rhombohedral NaInO2 (R-3m) was studied in GGA-PBEsol, where its elastic constant C33 equals 144.5 GPa, its elastic constant C44 equals 43.60 GPa, its VRH Poisson's ratio equals 0.253, its longitudinal wave speed c_L in a polycrystal equals 5.584 km/s, its polycrystalline shear wave velocity equals 3.210 km/s and its Debye temperature from elastic wave velocities equals 457.9 K. LiNbO3 (P63) was studied in GGA-PBEsol, where its elastic constant C33 equals 261.1 GPa, its elastic constant C44 equals 95.93 GPa, its VRH Poisson's ratio equals 0.237, its longitudinal wave speed c_L in a polycrystal equals 7.263 km/s, its polycrystalline shear wave velocity equals 4.266 km/s and its Debye temperature from elastic wave velocities equals 656.4 K. Measurements on LiNbO3 (R3c) find a Poisson's ratio of 0.25, a longitudinal speed of sound of 7340 m/s, or 7.34 km/s (single crystal, along transducer thickness), a transverse speed of sound of 3.57 km/s and a Debye temperature of 572.2 K (298 K, from elastic constants, Hill average from single-crystal elastic constants, ultrasonic pulse). tetragonal BaO2 was studied in LDA, where its elastic constant C33 equals 187.8 GPa, its elastic constant C44 equals 31.41 GPa, its VRH Poisson's ratio equals 0.292, its longitudinal wave speed c_L in a polycrystal equals 5.008 km/s, its polycrystalline shear wave velocity equals 2.715 km/s and its Debye temperature from elastic wave velocities equals 360.2 K. Within GGA-PBEsol, tetragonal MgZnTe2 (P-4m2) (biaxial ε_∥ = -1.5%, (001) plane) is found to have an elastic constant C33 of 65.90 GPa, an elastic constant C44 of 19.59 GPa, an E_strained − E_unstrained of 2.527 meV/atom, a VRH Poisson's ratio of 0.345, a longitudinal wave speed c_L in a polycrystal of 3.744 km/s and a polycrystalline shear wave velocity of 1.822 km/s. NaTlSe2 (R-3m) was studied in GGA-PBEsol, where its elastic constant C33 equals 52.49 GPa, its elastic constant C44 equals 19.39 GPa, its VRH Poisson's ratio equals 0.296, its longitudinal wave speed c_L in a polycrystal equals 3.081 km/s, its polycrystalline shear wave velocity equals 1.658 km/s and its Debye temperature from elastic wave velocities equals 188.6 K. trigonal Hf2VCN2 (P3m1) was studied in r²SCAN, where its elastic constant C33 equals 454.6 GPa, its elastic constant C44 equals 187.5 GPa, its ħω_p (directional average) equals 4.130 eV, its bare in-plane plasma frequency ω_p,ab equals 4.709 eV, its Drude plasma frequency for light polarized along c equals 2.612 eV and its ρ × λ (directional average) equals 13.09 10⁻¹⁶ Ω m². BAl2As3 (P3m1) was studied in GGA-PBEsol, where its elastic constant C33 equals 193.1 GPa, its elastic constant C44 equals 40.09 GPa, its VRH Poisson's ratio equals 0.260, its theoretical Vickers hardness (H_v, empirical model) equals 7.083 GPa, its longitudinal wave speed c_L in a polycrystal equals 5.985 km/s and its polycrystalline shear wave velocity equals 3.407 km/s. rhombohedral AlBAs2 (R3m) (biaxial ε_∥ = +1.6%, (0001) plane) was studied in GGA-PBEsol, where its elastic constant C33 equals 214.2 GPa, its elastic constant C44 equals 51.78 GPa, its E_strained − E_unstrained equals 5.290 meV/atom, its average in-plane stress (tensile positive) equals 2.872 GPa, its VRH Poisson's ratio equals 0.217 and its longitudinal wave speed c_L in a polycrystal equals 6.148 km/s. Within GGA-PBEsol, trigonal InGaAlN3 (P3m1) (biaxial ε_∥ = -0.8%, (0001) plane) is found to have an elastic constant C33 of 374.2 GPa, an elastic constant C44 of 65.06 GPa, an E_strained − E_unstrained of 2.052 meV/atom, an average in-plane stress (tensile positive) of -2.981 GPa, a VRH Poisson's ratio of 0.299 and a longitudinal wave speed c_L in a polycrystal of 7.066 km/s. Within GGA-PBEsol, rhombohedral InGaN2 (R3m) (+0.5% [0001] uniaxial strain) is found to have an elastic constant C33 of 318.0 GPa, an elastic constant C44 of 58.89 GPa, an E_strained − E_unstrained of 0.214 meV/atom, an applied uniaxial stress (σ > 0 for tension) of 1.352 GPa, a VRH Poisson's ratio of 0.301 and a longitudinal wave speed c_L in a polycrystal of 6.125 km/s. Within GGA-PBEsol, ZnO (biaxial ε_∥ = -1%, (0001) plane) is found to have an elastic constant C33 of 236.2 GPa, an elastic constant C44 of 33.36 GPa, an E_strained − E_unstrained of 2.038 meV/atom, an average in-plane stress (tensile positive) of -2.107 GPa, a VRH Poisson's ratio of 0.384 and a longitudinal wave speed c_L in a polycrystal of 5.945 km/s. In the lab, unstrained ZnO (P63mc) shows a C33 of 210.6 GPa (single crystal). In the lab, unstrained ZnO (wurtzite, P63mc) shows a Poisson's ratio of 0.35 (single crystal, average computed from measured stiffnesses). In the lab, unstrained ZnO (zincite, P63mc) shows a C44 of 44.1 GPa (single crystal, 298 K) and a longitudinal speed of sound of 6.4 km/s. Within GGA-PBEsol, β-SrSi2 (I41/amd) is found to have an elastic constant C33 of 168.2 GPa, an elastic constant C44 of 45.86 GPa, a VRH Poisson's ratio of 0.217, a longitudinal wave speed c_L in a polycrystal of 5.629 km/s, a polycrystalline shear wave velocity of 3.384 km/s and a Debye temperature from elastic wave velocities of 397.2 K. Experiment gives SrSi2 (P4332) a Debye temperature of 380 K (polycrystal, from elastic constants, quoted from Hashimoto et al.).